| crystal | space group | case | functional | remark | result | observed |
|---|---|---|---|---|---|---|
| ZrAgCuSn | F-43m | - | PBEsol | - | bulk modulus K 119 GPa | - |
| BaInAs | P3m1 | - | r2SCAN | - | ΔE_f -0.91 eV per atom | - |
| Cu3Sn4 | C2/m | shear strain of +3.38% between the [100] and [010] directions | PBEsol | - | N(E) within ~0.2 eV of E_F 0.352 states/eV per atom; strain energy 2.448 meV atom⁻¹; σ_shear 1.126 GPa | - |
| SBr | Aea2 | at 2 GPa | r2SCAN+rVV10 | - | volume 25.2 Å^3/atom | SBr (Aea2) at ambient pressure: volume 30.02 Å³/atom (diffraction) |
| HfS3 | P21/m | -3% uniaxial deformation along [010] | rev-vdW-DF2 | - | volume 20.1 Å^3/atom | - |
| NbSi | Pm-3m | - | WC | - | N(E) within ~0.2 eV of E_F 0.798 states/eV per atom; mean Fermi velocity ⟨v_F⟩ 4.766 10⁵ m/s | - |
| Mo2Ru3Ni | P-6m2 | shear strain of +6.75% between the [11-20] and [1-100] directions | PBEsol | - | average distance from each atom to its closest neighbor 2.597 angstrom; shortest Ru–neighbor distance in the first coordination shell 2.551 angstrom; longest Ru–neighbour distance in the first coordination sphere 2.801 angstrom | - |
| Cu6S2Se | I4/mmm | - | PBEsol+U | without LO-TO splitting | top zone-centre optical mode 285 1/cm | - |
| MgSnO3 | R32 | - | G0W0+BSE | - | index of refraction at 589 nm (excitons included) 1.901 | - |
| Mg4CuTl | I422 | - | PET-OMat-S (machine-learned potential) | - | G_VRH 10.35 GPa; Hill Young's modulus E_H 28.89 GPa; elastic stiffness coefficient c11 53.54 GPa; elastic stiffness coefficient c12 46.34 GPa; elastic stiffness coefficient c13 33.78 GPa; elastic stiffness coefficient c33 78.64 GPa | - |
| Sc2Zr2Cu | I4/mmm | - | revTPSS | - | N(E) within ~0.2 eV of E_F 1.349 states/eV per atom | - |
| Y6Pt3AlGa2 | C2 | - | PET-OMat-S (machine-learned potential) | - | bulk modulus K 78 GPa | - |